Simulation summary

* tetragonal In2GeTe (I-42d): r²SCAN κ_L along a at 300 K (BTE, r2SCAN) 5.70 W/m-K, b-axis κ_l at T = 300 K obtained by solving the BTE with the r²SCAN functional 5.70 W/m-K, c-axis phonon thermal conductivity κ_ph at T = 300 K (Boltzmann transport equation, r²SCAN meta-GGA) 5.15 W/m-K, mean free path above which phonons carry half of the heat at 300 K (Boltzmann transport, r²SCAN) 100.7 nm, mean κ_lat at 300 K with no phonon–isotope scattering (r2SCAN phonon BTE) 5.58 W/m-K, Γ_4ph/Γ_total of heat-carrying phonons at 300 K (r2SCAN, BTE) 20.4 %
* monoclinic NaCrP2S6 (P21/c): r²SCAN largest atom-resolved magnetic moment 2.70 μ_B, magnetization 0.00 T, energy of the lowest non-ferromagnetic order relative to the ferromagnetic state -20 meV per magnetic atom
* monoclinic Pd13Te2 (C2/m): r²SCAN ratio of the second-largest to the largest principal plasma energy 0.93, flat-surface absorptance averaged over the solar spectrum 32 %, T_vis (daylight, 10 nm thick film) 24 %, LSPR quality factor −ε′/ε″ (λ = 633 nm) 0.59, R(633 nm) 67 %, ΔR between polarizations at 633 nm 2 points
* CaHgSi2P4 (I-4): r²SCAN ΔH_f -0.39 eV/atom
* monoclinic Li5Cu(PO4)2 (Pm): HSE06 calculated smallest direct gap 4.51 eV, density 3.01 g/cc, energy relative to the most stable decomposition products 19 meV/atom
* aluminium nitride (AlN): r²SCAN κ_L along a at 300 K (BTE, r2SCAN) 341.64 W/m-K, b-axis κ_l at T = 300 K obtained by solving the BTE with the r²SCAN functional 341.64 W/m-K, c-axis phonon thermal conductivity κ_ph at T = 300 K (Boltzmann transport equation, r²SCAN meta-GGA) 308.54 W/m-K, mean free path above which phonons carry half of the heat at 300 K (Boltzmann transport, r²SCAN) 261.9 nm, mean κ_lat at 300 K with no phonon–isotope scattering (r2SCAN phonon BTE) 330.93 W/m-K, Γ_4ph/Γ_total of heat-carrying phonons at 300 K (r2SCAN, BTE) 2.1 % [measured: thermal conductivity = 285 W/(m K) (300 K), thermal conductivity = 316 W/(m K) (single crystal, 295 K)]
* monoclinic strontium gallogermanate (Sr3Ga2Ge4O14) (C2): r²SCAN κ_L along a at 300 K (BTE, r2SCAN) 1.80 W/m-K, b-axis κ_l at T = 300 K obtained by solving the BTE with the r²SCAN functional 1.49 W/m-K, c-axis phonon thermal conductivity κ_ph at T = 300 K (Boltzmann transport equation, r²SCAN meta-GGA) 2.46 W/m-K, mean free path above which phonons carry half of the heat at 300 K (Boltzmann transport, r²SCAN) 12.5 nm, mean κ_lat at 300 K with no phonon–isotope scattering (r2SCAN phonon BTE) 1.92 W/m-K, Γ_4ph/Γ_total of heat-carrying phonons at 300 K (r2SCAN, BTE) 18.7 %
* orthorhombic Rh2TeO6 (Pnnm), temperature: 300: HSE06 κ_ph at 300 K along the most thermally conductive direction, from the BTE at the HSE06 level 41.72 W/m-K, average isotopically pure lattice thermal conductivity at 300 K (BTE, HSE06) 32.74 W/m-K, 4ph share of the total scattering rate of heat-carrying phonons at 300 K (HSE06 phonon BTE) 13.0 %, HSE06 BTE mean free path Λ_50 at 50% thermal conductivity accumulation at 300 K 58.9 nm, phonon thermal conductivity along a at 300 K from the BTE with HSE06 force constants 25.38 W/m-K, lattice thermal conductivity κ_b at 300 K from HSE06 BTE calculations 28.58 W/m-K
* tetragonal K2BaTa2O7 (I4/mmm), temperature: 300, mass of: K, mass: 137.3: Boltzmann equation in PET-MAD, on a structure that the potential relaxed and DFT didn't, with K's mass set to 137.3 coherence fraction κ_C/κ_L at 300 K (MLIP, BTE, one element's mass changed) 7.93 %, four-phonon scattering fraction for heat-carrying phonons at 300 K (BTE, MLIP, one element's mass changed) 7.9 %, κ-weighted median phonon MFP at 300 K with mass substitution on one element (Boltzmann transport, ML force field) 6.1 nm, lattice thermal conductivity along the a axis at 300 K from the Boltzmann transport equation using a machine learning interatomic potential, with the mass of one element altered 5.59 W/m-K, BTE-calculated LTC along the b axis at 300 K using a machine-learned force field with one element assigned a different mass 5.59 W/m-K, phonon thermal conductivity in the c direction at 300 K from the Boltzmann transport equation using a machine-learned interatomic potential, with one element's mass altered 1.14 W/m-K
* Th4Co3Sb8 (P-42m): r2SCAN+rVV10 (remark: the magnetic order is undecided) largest atom-resolved magnetic moment 1.44 μ_B, magnetization 0.11 T, abs(P(E_F)) 19 %, energy of the lowest non-ferromagnetic order relative to the ferromagnetic state 1 meV per magnetic atom
* Fe9Al7O24 (P1), gap: HSE06, wavelength: 193, period: 100, width: 30, height: 150: Meep, on r2SCAN+U with the gap of HSE06 extinction ratio of the wire grid at 193 nm 20.4 dB, WGP transmission T (λ = 193 nm) 35 %
* triclinic bismuth orthoniobate: Boltzmann equation in r2SCAN proportion of κ_L due to wave-like phonon tunnelling at 300 K (Boltzmann equation, r2SCAN) 32.57 %, highest-to-lowest directional ratio of lattice thermal conductivity κ_l at 300 K obtained by solving the BTE with r2SCAN force constants 1.23, minimum over directions of the r2SCAN lattice thermal conductivity (LTC) at 300 K 1.68 W/m-K, r2SCAN Boltzmann-equation mean phonon linewidth relative to frequency at 300 K 4.23 %, isotropic average of the lattice thermal conductivity tensor at 300 K (Boltzmann transport, r2SCAN meta-GGA) 1.88 W/m-K